DFT results

HMnSe2 (Cmcm, #63) by PBEsol => E_form -0.21 eV atom⁻¹
lutetium pyrosilicate (Fd-3m, #227), uniaxial strain ε = +1% along [110] by HSE06@PBE => calculated E_g (direct) 7.329 eV; vs measured: unstrained Lu2Si2O7 (C2/m): optical gap 7.15 eV (10 K, exciton peak in synchrotron VUV luminescence excitation)
Na2AuP (Cmcm), +1% uniaxial strain along [001] by GW (G0W0@PBE) => calculated E_g (direct) 0.582 eV
manganese(II) selenide (P6_3/mmc, #194), same cell size and shape as NiSe by PBEsol => calculated energy gap 0.00 eV; vs measured: unstrained MnSe (NaCl type, Fm-3m): band gap 2.5 eV
Ge3Sn (C2/m, #12) by GFN1-xTB (tight binding) (remark: without LO-TO splitting) => ω_max(Γ) 244 1/cm
L12 MnPt3 by RPBE => density of states within about 0.2 eV of the Fermi energy 0.796 states/eV per atom, average Fermi velocity 4.135 10⁵ m/s, degree of spin polarisation around E_F 29.65 %, maximum site-projected spin moment 3.612 Bohr magnetons; vs measured: ordered moment 3.72 μB (for Mn, Mn site, incompletely ordered alloy, polarized neutron diffraction)
SnGe2SiO8 (Cmmm) by PBEsol => V/N 9.7 Å³ per atom
Al3As2Sb (Cm, #8) by GLLB-SC (remark: doubtful) => hole effective mass (harmonic mean over directions) 0.418 m0
YGa2AlN4 (Pm) by LDA => V/N 12.3 Å³ per atom
BaCu2Se2 (I4/mmm, #139) by PBEsol => E_form -0.90 eV atom⁻¹
NiCoIn (P6_3/mmc, #194) by WC (remark: doubtful: it includes the strain energy of another functional's geometry) => E_form 0.18 eV atom⁻¹
SiGe3 (P-4m2, #115) by SevenNet-l3i5 (machine-learned potential) => incompressibility 72 GPa
NaSn2As2 (R-3m, #166) by PBEsol => density of states within about 0.2 eV of the Fermi energy 0.319 states/eV per atom
BZO (P4mm, #99), same cell size and shape as PbZrO3 by HSE06 => calculated E_g (direct) 4.946 eV; vs measured: unstrained BaZrO3 (cubic perovskite, Pm-3m): smallest direct gap 4.86 eV (UV-visible transmittance)
HfIrSi2 (Pmma, #51) by PBE => density of states within about 0.2 eV of the Fermi energy 0.549 states/eV per atom
AgCuCl2 (P3m1, #156) by HSE06 => calculated energy gap 2.05 eV